First-principles data

Ni₂ThSe₄ (I4₁/a, #88) was studied in r²SCAN, where its volume equals 21.5 Å³/atom. half-Heusler YPdBi was studied in r²SCAN, where its volume equals 24.9 Å³/atom. Within r2SCAN+D4, PtO₂ (R-3m, #166) is found to have a volume of 12.0 Å³/atom. Within r2SCANh, MnW₆O₁₂ (R-3, #148) is found to have a volume of 12.1 Å³/atom. Bi₂Sb₂Te₃ (R-3m, #166) was studied in r2SCAN+D4, where its volume equals 33.7 Å³/atom. TiTa₃CoOs₃Sb₄ (R3m, #160) was studied in r²SCAN, where its volume equals 19.1 Å³/atom. Y₄Ta₁₆Bi₄Sb₅O₄ (Cmmm, #65) was studied in r2SCAN+rVV10, where its volume equals 19.7 Å³/atom. Within r2SCANh, ZnWO₃F₂ (C2/m, #12) is found to have a volume of 13.4 Å³/atom. Ir3InB (Pm-3m) was studied in r²SCAN, where its volume equals 14.2 Å³/atom. In experiments on TiTe2 (P-3m1), the volume is 26.76 Å³/atom (diffraction). Within optB86b-vdW, 1T-TiTe₂ is found to have a volume of 26.5 Å³/atom. Ca₂Pd₆Be (Fm-3m, #225) was studied in r²SCAN, where its volume equals 16.4 Å³/atom. Within r2SCANh, GaWN₃ (Cc, #9) is found to have a volume of 16.5 Å³/atom. Within r2SCAN+rVV10, InSbTe₂ (R-3m, #166) is found to have a volume of 31.3 Å³/atom. Within r²SCAN, TiNiCu₂ (I4/mmm, #139) is found to have a volume of 12.2 Å³/atom. In experiments on Cs2I4O11 (P21/c), the volume is 19.29 Å³/atom (293 K, diffraction). Within HSE, Cs₂I₄O₁₁ (P2₁, #4) is found to have a volume of 20.0 Å³/atom. Within GGA-PBEsol, Sn3As4 (R-3m) is found to have a volume of 23.4 Å³/atom. Within r2SCAN+U, NH4CuSO3 (R-3) is found to have a volume of 10.4 Å³/atom. Mn3Ni5 (Cmmm) was studied in r²SCAN, where its volume equals 11.5 Å³/atom. LiCo₄GaO₈ (R-3m, #166) was studied in r2SCAN+U, where its volume equals 9.1 Å³/atom. Rb₂GaAlSn₄ (Cc, #9) was studied in r²SCAN, where its volume equals 30.8 Å³/atom. Nb₃MoC₄ (Cmmm, #65) was studied in r²SCAN, where its volume equals 11.0 Å³/atom. Within r²SCAN, Y₃Pt₃InSb₂ (Imm2, #44) is found to have a volume of 24.1 Å³/atom. Within r²SCAN, Y2ZrO5 (Cmcm) is found to have a volume of 15.7 Å³/atom. Within r²SCAN, Y5Ge13 (Cmme) is found to have a volume of 20.9 Å³/atom.